1. zirconium nitride chloride [R-3m, rhombohedral]: r2SCAN+rVV10 with independent particles and HSE06's gap, where absorption reaches 1 per μm (remark: by direct transitions alone, 1.09 eV above the indirect gap) E(α = 1 μm⁻¹) 3.82 eV
2. KLiBeF4 [R3, rhombohedral]: r2SCAN+rVV10 mean atomic volume 13.7 Å³ per atom
3. YSnPSe [R3m]: r2SCAN+rVV10 ΔH_f -1.17 eV atom⁻¹
4. Sc4Sn3 [I-43d]: r2SCAN, from the Fermi surface mean plasma frequency 0.70 eV
5. PtZnSn [R-3m, rhombohedral]: r2SCAN+rVV10 magnetic moment 0.00 μB per atom
6. calcium metavanadate [C2/m, monoclinic]: DFT (r2SCAN) electronic part of the relative permittivity (ε_el) 3.93
7. LaNiIrAl5 [Imm2]: DFT (r2SCAN) ΔH_f -0.75 eV atom⁻¹
8. NbO2Br [P21/m]: derived from a calculation of effective masses (r2SCAN on HSE06+D3's structure, without spin-orbit coupling) average in-plane electron effective mass (r2SCAN) 0.52 mₑ
9. WPoOCl6 [C2]: r2SCAN+rVV10 mean atomic volume 26.0 Å³ per atom
10. Na2Li4S3 [I4/mmm]: r2SCAN+rVV10 ΔH_f -1.44 eV atom⁻¹
11. GaHCl2 [C2/c, monoclinic]: r2SCAN+D4 mean atomic volume 22.3 Å³ per atom [experiment: volume 22.85 Å³/atom (143 K, diffraction)]
12. Ga2Al4O9 [C2/c], temperature: 300, bands: hse06, carriers: holes, doping: 19: strained cells' stresses (r2SCAN) longitudinal elastic constant supplied to AMSET 437 GPa
13. P4O7 [P1]: hybrid DFT (HSE06) low-frequency dielectric constant 4.6
14. Ac2MgHfO6 [P21/c, monoclinic]: DFT (r2SCAN) mean atomic volume 13.6 Å³ per atom
15. MgNi6ZnN2 [Fm-3m]: DFT-PBEsol phonon-limited TCR at room temperature 0.35 % per K
16. cesium telluride [Fm-3m, cubic]: r2SCAN+rVV10 crystal density 3.76 g cm⁻³, cohesive energy of the solid 2.59 eV atom⁻¹ [experiment: Cs2Te (Pnma): density 4.3 g/cm³ (pycnometric)]
17. NbNi4Ga4 [P63/mmc, hexagonal]: DFT-PBEsol mean linear thermal expansion coefficient at room temperature (full QHA, PBEsol) 12.1 ×10⁻⁶ K⁻¹, fraction of the positive thermal expansion canceled by negative-Grüneisen modes at room temperature (PBEsol) 0.0 %, PBEsol Bα² (bulk modulus B at 0 K, mean linear CTE α at room temperature) 20.6 J/(m³ K²)
18. BiTh2SbN2 [Pccm], wavelength: 1064, thickness: 10: DFT (r2SCAN) chroma C* 13, solar absorptance of a flat surface 42 %, visible light transmittance of a film 10 nm thick 70 %, hyperbolic bandwidth 1.67 eV, reflectivity difference ΔR between polarisations at λ = 1064 nm 69 points
19. ZrNbO3(PO4) [P-3, trigonal]: DFT (r2SCAN) calculated bandgap 3.87 eV
20. AgRh(CO3)2 [P-31c, trigonal]: r2SCAN+D4 crystal density 5.06 g cm⁻³, energy above the lowest-energy combination of other phases -2 meV atom⁻¹
21. tritin tetroxide [C2/m, monoclinic]: optB86b-vdW crystal density 6.01 g cm⁻³, energy above the lowest-energy combination of other phases 57 meV atom⁻¹
22. Ga3Nb3Si2O13 [P-62m, hexagonal]: DFT (r2SCAN) crystal density 4.53 g cm⁻³, energy above the lowest-energy combination of other phases 146 meV atom⁻¹, cohesive energy of the solid 5.94 eV atom⁻¹
23. rhenium nitride tetrachloride [I4, tetragonal]: r2SCAN+rVV10 magnetic moment 0.00 μB per atom
24. K2LiCuF6 [Fm-3m, cubic]: hybrid DFT (HSE06) magnetic moment 0.00 μB per atom